DFT results

| formula | symmetry | theory | shear modulus [GPa] | elastic modulus [GPa] | experiment |
|---|---|---|---|---|---|
| BaO11Zr5 | P2_1/c, monoclinic | r2SCAN meta-GGA | 52 | 134 | - |
| AlCaSiZn2 | I4mm, tetragonal | r2SCAN meta-GGA | 52 | 125 | - |
| AlCa2Pd2 | C2/c, monoclinic | r²SCAN+rVV10 | 31 | 82 | - |
| molybdenum monoarsenide | P-6m2, hexagonal | r²SCAN+rVV10 | 121 | 302 | - |
| MoTe4Ti4 | I4/m, tetragonal | DFT (PBEsol) | 46 | 115 | - |
| indium niobate | C2/m, monoclinic | r2SCAN meta-GGA | 46 | 127 | - |
| Cu3PSSe3 | Cm, monoclinic | r²SCAN+rVV10 | 31 | 83 | - |
| InNi7Si16 | Fm-3m, cubic | r2SCAN meta-GGA | 26 | 73 | - |
| WRu4Ga3 | R-3m | r2SCAN meta-GGA | 108 | 284 | - |
| double perovskite strontium copper tellurate | - | r²SCAN+U | 55 | 146 | - |
| Hf3Ta2Ge3 | P63/mcm | DFT (PBEsol) | 63 | 168 | - |
| RhPt7 | Fm-3m | r2SCAN meta-GGA | 78 | 211 | - |
| GeHfTi2 | Cmcm, orthorhombic | r2SCAN meta-GGA | 74 | 186 | - |
| LaSb3Ti | Pbcm, orthorhombic | r²SCAN+rVV10 | 41 | 104 | - |
| C4Ta2Ti3 | C2/m, monoclinic | r2SCAN meta-GGA | 156 | 382 | - |
| C2Hf4Si | Cmcm, orthorhombic | DFT (PBEsol) | 114 | 284 | - |
| BiGaGe2 | I-42d, tetragonal | r²SCAN+rVV10 | 32 | 80 | - |
| Sm2O3 | C2/m | r2SCAN meta-GGA | 60 | 158 | shear modulus 54.8 GPa (polycrystal, room-temperature moduli extrapolated linearly to zero porosity), Young's modulus 145 GPa (polycrystal, room-temperature moduli extrapolated linearly to zero porosity) |
| GaAlN2 | Pna21 | r2SCAN meta-GGA | 123 | 307 | - |
| O2PbSr | P2_1/m, monoclinic | r²SCAN+rVV10 | 19 | 48 | - |
| Fe4Al3 | I4/mmm | r2SCAN meta-GGA | 75 | 192 | - |
| rhodochrosite (manganese carbonate) | - | r²SCAN+U+rVV10 | 48 | 127 | - |
| MnCo3B4 | Pm | r2SCAN meta-GGA | 143 | 363 | - |
| Ga24Nb7Pb | P4/mmm, tetragonal | r2SCAN meta-GGA | 65 | 164 | - |
| FeSn2 | I4/mcm | r2SCAN meta-GGA | 61 | 147 | - |
| Ti5Ge3 | P63/mcm | r2SCAN meta-GGA | 89 | 219 | - |
| tristrontium aluminate | P2_1/c, monoclinic | r²SCAN+rVV10 | 36 | 92 | - |
| AsRhTb | Pnma, orthorhombic | r2SCAN meta-GGA | 67 | 173 | - |
| C2HfTa | R-3m, rhombohedral | r²SCAN+rVV10 | 224 | 537 | C2HfTa (alloy, Fm-3m): Young's modulus 549 GPa (95.7% dense) |
| MgGe4V2O12 | P1 | r²SCAN+U | 46 | 120 | - |
| Al3CuLi4O8 | R-3m, rhombohedral | r2SCAN meta-GGA | 106 | 258 | - |
| NaV4O9 | Pc | r²SCAN+U | 39 | 94 | - |